DFT results

1. AgGaTe2 [I-42d]: HSE06 volume 30.9 Å³/atom; vs experiment: volume = 29.51 Å³/atom (diffraction)
2. NaYbNiH4 [I4mm]: r²SCAN (remark: the magnetic order is undecided) magnetic moment per atom 0.00 μB/atom
3. Ga2GeTe [I-42d]: r²SCAN volume 26.5 Å³/atom
4. NaPtAg [F-43m]: r²SCAN crystallographic density Dx 8.36 g/cm^3, energy relative to the most stable decomposition products 498 meV/atom, atomization energy per atom 2.97 eV per atom, total DOS at the Fermi energy 0.16 per eV per atom
5. Cs7CdBC57 [Pm], wavelength: 633, thickness: 10: r2SCAN, for the best-conducting or the mean polarisation lowest plasmon energy for the electric field along the most conductive direction or averaged over directions 1.94 eV
6. B2 LuHg: r²SCAN minimum over directions of the r2SCAN phonon-limited resistivity ρ at 300 K 20.25 μΩ cm
7. TcRu2RhB6 [P3m1]: r²SCAN heat of formation -0.33 eV per atom
8. CaPd2As2 [P4/mmm]: r²SCAN crystallographic density Dx 6.97 g/cm^3, energy relative to the most stable decomposition products 42 meV/atom, atomization energy per atom 3.97 eV per atom, total DOS at the Fermi energy 0.29 per eV per atom